{"formula": "Nb4Au", "sg": "Fmmm", "xc": "r2SCAN meta-GGA", "mean atomic volume [A^3/atom]": 17.7}
{"formula": "indium monoantimonide", "sg": "P63/mmc", "case": "at a pressure of 1 GPa", "xc": "r2SCAN meta-GGA", "mean atomic volume [A^3/atom]": 28.1, "experiment": "InSb (F-43m) at ambient pressure: volume 34.12 Å³/atom (diffraction)"}
{"formula": "ZrSnS2Se2", "sg": "Cm", "case": "biaxially strained by -1.5% in the (010) plane", "xc": "GGA-PBEsol", "mean atomic volume [A^3/atom]": 24.1}
{"formula": "ScAgNiGa", "sg": "F-43m", "xc": "PET-OMat-S (machine-learned potential)", "mean atomic volume [A^3/atom]": 15.9}